DFT results

Cu2SnS3 (Cc), (010) surface, 17.1 Å film by LDA => electron affinity 5.0 eV
hexagonal Hf3As2S3 (P-62m, #189) by PBEsol => energy of formation -1.2 eV/atom
tetragonal Ga2S2Te(100) (I41md, #109), 14.5 Å film by HSE06@PBE => theoretical band gap 2.7 eV
trigonal SnSi2Ge3 (P3m1, #156), neutral silicon vacancy (VSi) (site 2 of 2), 24-atom cell, from the pure elements by r2SCAN => defect formation energy 2.5 eV
zinc blende AgBr by PBE => lattice constant a 6.310 Å, density 4.965 g/cm³, mean distance to the nearest neighbour 2.732 Å, mean distance from Ag to its 4 nearest neighbours 2.732 Å; vs experiment: AgBr (bromargyrite, rock salt, Fm-3m): density = 6.4772 g/cm³ (299 K, X-ray diffraction)
trigonal Ge3Si2C3 (P3m1, #156), neutral carbon vacancy (VC) (site 1 of 3), 32-atom cell by PBEsol => density of states within about 0.4 eV of the Fermi level 0.184 states/eV per atom
Pb, film with its surfaces parallel to the (0001) planes, about 15 Å thick, with Ge for the outermost Pb by PBE => density of states within about 0.2 eV of the Fermi level 0.577 states/eV per atom
monoclinic Si5C3Ge2 (Cm, #8), neutral silicon vacancy (VSi) (site 5 of 5), 30-atom cell, from the pure elements by PBE => defect formation energy -0.1 eV
cubic K2AgInCl6 (Fm-3m, #225) by PBE (remark: doubtful: it includes the strain energy of another functional's geometry) => energy of formation -1.3 eV/atom
2H-WSe2, sulfur on the selenium site (SSe), 1 in 16 by PBE0@PBE => theoretical widest gap near the Fermi level 1.985 eV, theoretical gap between filled and empty levels 1.985 eV; vs experiment: undoped WSe2 (2H, P63/mmc): band gap = 1.2 eV
Ag3PS4 (Pmn21), (100) surface, 15.1 Å film by LAK => ionization energy 5.9 eV
Rh, film with its surfaces parallel to the (11-20) planes, about 8 Å thick, with Pd for the outermost Rh by RPBE+SOC => density of states within about 0.2 eV of the Fermi level 1.935 states/eV per atom
trigonal NiSi2 (P-3m1, #164) by SevenNet-l3i5 (machine-learned potential) => energy of formation -0.1 eV/atom; vs experiment: NiSi2 (Fm-3m): formation enthalpy = -87.7 kJ/mol
orthorhombic HgZn2Se3 (Imm2, #44) by RPBE => mean electron mass 0.06 m_e
tetragonal PtGe4(101) (P4/nbm, #125), 5.7 Å film by PBE (remark: doubtful: it includes the strain energy of another functional's geometry) => surface energy 0.6 J/m2
tetragonal AgAl3 (P4/mmm, #123), under -1% of biaxial strain in the (001) plane by PBE => density of states within about 0.4 eV of the Fermi level 0.344 states/eV per atom
hexagonal Ru3Ga(0001) (P63/mmc, #194), 6.5 Å film by PBEsol => mean distance to the nearest neighbour 2.599 Å, distance between the film's outermost nuclei 4.764 Å, shortest distance between two atoms 2.572 Å
B2 HfCo (Pm-3m), (110) surface, 6.7 Å film by PBE => density of states within about 0.2 eV of the Fermi level 0.698 states/eV per atom, spin polarisation near the Fermi level -4.02 %
rhombohedral Lu2AlGaO6 (R3, #146) by PBEsol => energy of formation -3.2 eV/atom
rock salt InAs(001) (Fm-3m, #225), 16.9 Å film by rSCAN => density of states within about 0.2 eV of the Fermi level 0.567 states/eV per atom
tetragonal NbW2CrP2(110) (P4mm, #99), 6.8 Å film by PBE+rVV10L (remark: doubtful) => density of states within about 0.2 eV of the Fermi level 0.626 states/eV per atom
Pt8GeSi3 (C2/m), Ga substituting for Si (site 1 of 2), 11.1% Ga by PBEsol => density of states within about 0.4 eV of the Fermi level 0.284 states/eV per atom
rhombohedral Li2TaNbO6 (R-3, #148) by PBEsol => bulk modulus 149 GPa
ferroelectric LiTaO3 (R3c, #161) by PBEsol => shear modulus (Hill average) 88.72 GPa, Young's modulus (Hill average) 216.3 GPa, elastic constant C11 230.5 GPa, elastic constant C12 51.00 GPa, elastic constant C13 82.46 GPa, elastic constant C33 271.4 GPa; vs experiment: shear modulus = 92.02 GPa (trigonal, 298 K, Hill average of single-crystal elastic constants), Young's modulus = 200 GPa (approximate value), C11 = 228 GPa (single crystal), C12 = 47 GPa (single crystal, 298 K), C13 = 80 GPa (trigonal, single crystal, 293 K, ultrasonic), C33 = 279.8 GPa (single crystal, 298 K)
ScSb3Te6, two-dimensional crystal by PBE (remark: doubtful: the cell and its end members may not have kept one structure) => energy of mixing from Sc2Te3 and Sb2Te3 as such sheets -2.103 meV/atom
monoclinic WPt6Al6 (Cm, #8), neutral aluminum vacancy (VAl) (site 1 of 4), 26-atom cell by PBEsol => density of states within about 0.4 eV of the Fermi level 0.416 states/eV per atom
trigonal InGaAlP3 (P3m1, #156) by PBE => theoretical smallest direct gap 1.122 eV
SnGeSi (P3m1) by PBEsol => density of states within about 0.4 eV of the Fermi level 0.080 states/eV per atom
BaZnOS (Cmcm) by HSEsol => theoretical smallest direct gap 3.677 eV
triclinic Ta3MoSe8 (P1, #1), neutral selenium vacancy (VSe) (site 4 of 8), 24-atom cell by PBE+D3(BJ) => mean outward shift of the defect site's first shell of neighbours 0.203 Å, largest shift of a host atom 0.419 Å
triclinic MoWTe4 (P-1, #2), neutral molybdenum vacancy (VMo), 24-atom cell, from the pure elements by optB88-vdW (remark: doubtful: it includes the strain energy of another functional's geometry) => defect formation energy 2.6 eV
simple cubic Ge by RPBE => density of states within about 0.4 eV of the Fermi level 0.502 states/eV per atom